We ran PBEsol on CuGa2Al3O8 (space group P1, no. 1) (remark: doubtful: it includes the strain energy of another functional's geometry) and found that its E_f is -2.3 eV per atom.
When Pt7Ge2Si2 (space group P3m1, no. 156) is calculated with AM05 (remark: doubtful: it includes the strain energy of another functional's geometry), the E_f is -0.4 eV per atom.
When Pb2TiSnO6 (space group Amm2, no. 38) is calculated with PW91 (remark: doubtful: it includes the strain energy of another functional's geometry), the E_f is -1.9 eV per atom.
When kesterite-type Cu2ZnSnS4 is calculated with PET-OMat-S+D3(BJ) (machine-learned potential), the E_f is -0.5 eV per atom. In experiments on it, the formation enthalpy is -467.6 kJ/mol.